Formula  Symmetry  Case  Functional  Result  lab value
BiCl3  P63/m  no spin  r2SCAN+rVV10  volume per atom 25.1 A^3/atom  BiCl3 (Pna21): volume 27.58 Å³/atom (diffraction)
Cu1 Pd1 Te3  #160  -  optB86b-vdW  volume per atom 25.0 A^3/atom  -
Hf1 O3 Pb1  #55  -  DFT (r2SCAN)  hole effective mass in the heaviest direction 1.25 m_e; VB1–VB2 splitting at the VBM 0.39 eV; minimum interband spacing to the next-higher band over near-edge electron states 0.94 eV; smallest energy separation to the next band among states near the valence band maximum 0.00 eV; energy separation between the CBM and the opposite-spin conduction band edge 0.00 eV; energy separation between the VBM and the opposite-spin valence band edge 0.00 eV  -
Br1 Cl1 La1  #107  -  r2SCAN+rVV10  formation enthalpy -2.28 eV atom⁻¹  -
SrRu2P2  I4/mmm  -  DFT (r2SCAN)  formation enthalpy -1.04 eV atom⁻¹  -
KCu3Te2  C2/m  -  DFT (r2SCAN)  static dielectric constant 14.0  -
NaHgZn4  P-6m2  -  DFT (r2SCAN)  crystal density 7.38 g cm⁻³; E_compound − E_competing phases 101 meV atom⁻¹; cohesive energy 1.28 eV atom⁻¹; DOS at the Fermi level 0.26 per eV per atom  -
HgAl2O4  Fd-3m  -  DFT (r2SCAN)  formation enthalpy -2.38 eV atom⁻¹  -
Ir2 Ni1 Zr1  #123  -  DFT-PBEsol  ρ(300 K) for 8 nm × 8 nm wire 19.4 μΩ cm  -
PmDyHg2  Fm-3m  -  PBEsol, at 300 K with vibrations  mean atomic volume at T = 300 K from the PBEsol functional with lattice vibrations 25.63 A^3/atom  -
Ge2 Ta1  #70  element: Ta  r2SCAN+rVV10  Vzz(Ta) -26.29 10²¹ V/m²; asymmetry parameter of the electric field gradient at the tantalum site 0.23; CQ(¹⁸¹Ta) 2014.8 MHz; highest ¹⁸¹Ta NQR frequency 429.42 MHz  -
ZnICl  Pna21  temperature: 300  Boltzmann equation in PET-OMAD, on a structure that the potential relaxed and DFT didn't  MLIP-BTE ⟨κ_lat⟩ at 300 K 0.58 W/m-K; largest eigenvalue of the κl tensor at 300 K (MLIP + BTE) 0.67 W/m-K; lattice thermal conductivity along the least conductive direction at 300 K (BTE, machine-learned potential) 0.45 W/m-K; anisotropy factor κ_lat(max)/κ_lat(min) at T = 300 K from the BTE with MLIP force constants 1.46; mean phonon thermal conductivity κph at 300 K for isotopically pure material (Boltzmann transport, machine-learned force field) 0.58 W/m-K; MLIP-predicted mean relative line width of the phonon modes at 300 K from the Peierls-Boltzmann equation 5.0 %  -